K2SbB3O8 (P21/c): theory against experiment

Volume. Calculations give 12.5 Å³/atom with r2SCAN meta-GGA. Measurements give 12.45 Å³/atom (293 K, diffraction).